DFT results

With DFT-LDA, we obtain for PbCdSeTe [R3m] (+0.8% uniaxial strain along [0001]) a strain-induced change in total energy of 0.262 meV atom⁻¹ and a uniaxial tensile stress (negative in compression) of 0.391 GPa. Calculations on orthorhombic GaN4Sc3 [#65] with GW (G0W0@PBEsol) yield a calculated band gap of 1.42 eV. With r2SCAN+D3(BJ), we obtain for monoclinic Ga3In5S3Se5 [#6] (+1% biaxial strain parallel to (001)) a longest Ga bond length in the first coordination shell of 2.630 Å and a lattice strain perpendicular to the (001) planes of -0.747 %. With GGA-PBEsol, we obtain for rhombohedral FeNiPdPt [#160] (ε_biax = +2% in the (10-10) plane, all other strains zero) an average DOS within approximately ±0.2 eV of the Fermi level of 1.025 states/eV per atom, a Fermi velocity averaged over the Fermi surface of 3.399 10⁵ m/s, a near-EF spin polarization of -52.19 %, a maximum local spin moment of 2.884 Bohr magnetons, a strain-induced change in total energy of 15.55 meV atom⁻¹ and an avg. in-plane stress (+ = tension) of 9.136 GPa. Calculations on rhombohedral AlN2Ru [#166] with GGA-PBEsol yield an average DOS within approximately ±0.2 eV of the Fermi level of 0.606 states/eV per atom and a Fermi velocity averaged over the Fermi surface of 2.895 10⁵ m/s. Calculations on orthorhombic MgMnO4Pt [#74] (ferromagnetically ordered) with PBE+U yield a maximum local spin moment of 3.788 Bohr magnetons. With GGA-PBEsol, we obtain for cubic LiMgPtSn [#216] a bulk modulus of 98 GPa. With RPBE, we obtain for trigonal F3LiNa2 [#164] (+2% biaxial strain parallel to (0001)) a calculated minimum vertical band gap of 6.312 eV. Calculations on a nanosheet of BiSbTe3 (in-plane uniaxial ε = -1.5%, ⊥ shortest lattice translation) with DFT-LDA yield a calculated band gap of 0.73 eV. With GGA-PBE, we obtain for NaMnF3 [Pm-3m] (remark: doubtful) a harmonic mean of the directional hole effective masses of 2.806 m_0. Calculations on rhombohedral Ir3NiSi8 [#166] with PET-OMat-S (machine-learned potential) yield a bulk modulus of 168 GPa. With PET-OMat-S (machine-learned potential), we obtain for RbCaF3 [Pm-3m] a longitudinal wave speed cL in a polycrystal of 5.005 km/s, a polycrystalline transverse sound velocity of 2.814 km/s and a θD from the mean sound velocity of 352.9 K. Experiment gives it a longitudinal speed of sound of 5.028 km/s (perovskite, 298 K, Hill average of measured single-crystal constants, ultrasonic pulse), a transverse speed of sound of 2.821 km/s (perovskite, 298 K, Hill average of measured single-crystal constants, ultrasonic pulse) and a Debye temperature of 358.7 K (cubic perovskite, 298 K, from elastic constants, from Hill-average sound velocities, ultrasonic pulse). Calculations on trigonal Cs3LuO8V2 [#164] with PBE+U yield an a-axis length of 6.093 Å and a length of lattice vector c of 8.489 Å. With PET-OMat-S (machine-learned potential), we obtain for Cd4SSe2Te [P3m1] a stiffness matrix element C44 of 13.60 GPa, an isotropic Poisson ratio (VRH) of 0.340, a longitudinal wave speed cL in a polycrystal of 3.496 km/s, a polycrystalline transverse sound velocity of 1.722 km/s and a θD from the mean sound velocity of 184.3 K. With PBE+D3, we obtain for monoclinic copper difluoride [#14] (-4.5% uniaxial strain parallel to [001]) (remark: not the ground state) a total magnetic moment per atom of 0.33 Bohr magnetons per atom. With r²SCAN, we obtain for tetragonal CuO6Pb2Te [#87] (-1% biaxial strain parallel to (001)) an average volume per atom of 12.9 Å^3/atom. With r2SCAN+rVV10, we obtain for trigonal MoPtS2Te2 [#156] an average volume per atom of 21.6 Å^3/atom. Calculations on BaSrTi2O6 [P4/mmm] (-0.5% biaxial strain in the (110) plane) with GGA-PBEsol yield a harmonic mean of the directional hole effective masses of 1.123 m_0, a strain-induced change in total energy of 0.860 meV atom⁻¹ and an avg. in-plane stress (+ = tension) of -1.942 GPa. Calculations on CsVS2O6 [Cc] with r²SCAN yield a calculated gap between occupied and unoccupied bands at the sampled k-points (may overestimate the band gap, reported as 0 below 0.1 eV) of 0.60 eV. Calculations on Ni6SnO8 [Cc] with PBE+U yield a total magnetic moment per atom of 0.00 Bohr magnetons per atom. Calculations on tetragonal CrHfN5Ti3 [#107] with AM05 yield a total magnetic moment per atom of 0.24 Bohr magnetons per atom. With PET-OMAD-S (machine-learned potential), we obtain for trigonal C2SiTa [#156] (remark: without LO-TO splitting) a highest phonon wavenumber at q = 0 (without LO–TO splitting) of 791 1/cm. With DFT-LDA, we obtain for wurtzite zinc monoxide (+4.5% shear deformation between [11-20] and [0001]) (remark: without LO-TO splitting) a highest phonon wavenumber at q = 0 (without LO–TO splitting) of 555 1/cm. In the lab, unstrained ZnO (P63mc) shows a highest zone-centre phonon of 551.7 cm⁻¹ (single crystal, 10 K, inelastic neutron scattering). Calculations on tetragonal BaO6SrTa2 [#123] with r²SCAN yield a formation energy of -3.13 eV/atom.